We ran rev-vdW-DF2 on Bi3SeS2 [P-3m1] and found that its enthalpy of formation is -0.31 eV per atom. We ran r²SCAN on Ti2Si [I4/mcm] and found that its bulk modulus K is 149 GPa. When Zn2GaCr3Se8 [R-3m, no. 166] (double counting: following, kelvin: 600) is calculated with r2SCAN+DMFT at 600 K, paramagnetic, the PM-state E_gap (DMFT) is 1.2 eV, the largest long-lived local moment along one axis in paramagnetic DMFT is 3.17 μB and the maximum instantaneous local moment along a single axis (DMFT) is 3.37 μB. When YNi2Ga [Pmma, no. 51] is calculated with r²SCAN, the exothermicity of the N2 uptake reaction is 6.19 eV per molecule and the gravimetric N2 uptake in the first step is 2.0 %. We ran r²SCAN on GdFeAl4 [P21/m, no. 11] and found that its shear modulus is 58 GPa and its Young modulus is 142 GPa. We ran r²SCAN on NiPdGe2 [P21/m, no. 11] and found that its average volume per atom is 14.7 Å³ per atom. We ran r2SCAN+rVV10 on CsBaBi [F-43m] and found that its enthalpy of formation is -0.69 eV per atom. When Cd4TeSeS2 [I-4, no. 82] is calculated with r2SCAN+rVV10, the shear modulus is 15 GPa and the Young modulus is 41 GPa. We ran r²SCAN on ThCr2Si2 [I4/mmm, no. 139] and found that its enthalpy of formation is -0.57 eV per atom. When Fe6Ga2Al [C2/m] is calculated with r²SCAN, the bulk modulus K is 156 GPa. When Zr2Fe3Ge [P63/mmc, no. 194] is calculated with r²SCAN, the calculated band-gap energy is 0.00 eV. When CoC5H5O4NS·3H2O [P21, no. 4] is calculated with HSE, the calculated smallest valence-to-conduction band separation at the same k-point is 4.79 eV. When KInO2 [R-3m, no. 166] is calculated with r²SCAN, the enthalpy of formation is -1.82 eV per atom. When the (1-10) surface of TiV5 [P-1] is calculated with GGA-PBEsol, the workfunction is 4.25 eV. When SrAgSF [P4/nmm, no. 129] is calculated with r²SCAN, the enthalpy of formation is -2.27 eV per atom. When BaThN2 [R-3m] is calculated with the RPA on the volume (on r2SCAN's orbitals), the RPA equilibrium volume is 19.79 Å³ per atom. When Na3MoO4 [Pmn21, no. 31] is calculated with r2SCAN+U+rVV10, the enthalpy of formation is -1.94 eV per atom. When MgBeTe2 [Pna21, no. 33] is calculated with HSE, the calculated smallest valence-to-conduction band separation at the same k-point is 3.27 eV. When a (100) slab of SnGeO4 [Cmmm, no. 65] is calculated with r²SCAN, the specific surface energy is 1.35 J m-2. We ran HSE on AlSiSe3 [P-31m] and found that its calculated band-gap energy is 2.52 eV. When La2Au17 [R-3m, no. 166] is calculated with r²SCAN, the shear modulus is 10 GPa and the Young modulus is 29 GPa. We ran r²SCAN on SrMgP2O7 [P21/c] and found that its average volume per atom is 12.8 Å³ per atom. In the lab, it shows a volume of 12.72 Å³/atom (293 K, diffraction). We ran r²SCAN on Mg3HfNi8 [R3m] and found that its bulk modulus K is 153 GPa. When YNi4Ga6 [P-6m2, no. 187] is calculated with r²SCAN, the net spin moment is 0.00 μ_B/atom. We ran r²SCAN on Y2ZnSi3 [Fddd, no. 70] and found that its density is 4.78 g/cm^3, its energy relative to the most stable decomposition products is 21 meV per atom, its cohesive energy is 4.65 eV per atom and its DOS at EF is 0.21 per eV per atom. We ran the RPA on formation and cohesion (on r2SCAN's orbitals) on ZrBe3 [Pmmn, no. 59] (remark: from hcp Zr) and found that its energy of formation from the elements within the RPA is -0.19 eV per atom. When a (001) slab of anti-K2NiF4-type Sr4Sb2O is calculated with r2SCAN+rVV10, the specific surface energy is 0.52 J m-2. We ran r²SCAN on the (10-14) surface of ilmenite-type ZnTiO3 [R-3] and found that its specific surface energy is 0.91 J m-2. When ZrPt2Cu [P4/mmm, no. 123] is calculated with r²SCAN, the filled d-band upper edge position is -0.68 eV. When CaLaFeMoO6 [Pc, no. 7] is calculated with derived from the RPA on the spins' coupling (on r2SCAN+U's orbitals), the EFM − E_AFM for the lowest antiparallel configuration (RPA) is 127 meV per magnetic atom. When PbSnO4 [I-4, no. 82] is calculated with r²SCAN, the calculated band-gap energy is 1.67 eV. We ran HSE on osarsite (OsAsS) [P21/c, no. 14] and found that its calculated band-gap energy is 1.91 eV. As measured, it has an optical gap of 1.3 eV (298 K, approximate value, diffuse reflectance).